* WMoRuPt in Pmmm, on the lattice of NbMoRuPt: r²SCAN λ 0.548, electron mean free path (EMFP) at room temperature 7.395 nm
* orthorhombic AlLa5 in #65: GGA-PBEsol (remark: doubtful) λ 1.514, electron mean free path (EMFP) at room temperature 1.185 nm
* TaNbPt in Fmmm, on the lattice of TaNbCo: GGA-PBEsol λ 0.681, electron mean free path (EMFP) at room temperature 2.632 nm
* orthorhombic CuWNbTi in #47: r²SCAN λ 0.527, electron mean free path (EMFP) at room temperature 4.262 nm
* cubic ordered Ti0.5Zr0.5Zn in #225: GGA-PBEsol (remark: doubtful: two programs disagree under PBEsol) λ 0.071
* Ca2AuAg in Fm-3m: GGA-PBEsol λ 0.346, electron mean free path (EMFP) at room temperature 9.102 nm
* cubic ZnRh2Hf in #225, using the HfAu2Zn cell parameters: r²SCAN λ 0.170, electron mean free path (EMFP) at room temperature 15.32 nm
* cubic RhV7 in #229: r²SCAN λ 1.108, electron mean free path (EMFP) at room temperature 2.591 nm
* Ru2IrNi2Al5 in P4mm, +1.5% uniaxial strain along [100]: r²SCAN λ 0.262, electron mean free path (EMFP) at room temperature 13.48 nm
* C54 titanium disilicide, (100)-plane biaxial strain: +1.6%, cell clamped out of plane: GGA-PBEsol λ 0.290, electron mean free path (EMFP) at room temperature 11.00 nm
* orthorhombic Hf2O in #58: GGA-PBEsol λ 0.237, electron mean free path (EMFP) at room temperature 9.014 nm
* RuB2-type osmium diboride: GGA-PBEsol λ 0.466, electron mean free path (EMFP) at room temperature 6.726 nm [measured: electron–phonon coupling constant 0.5 (by McMillan's formula, inverted McMillan formula)]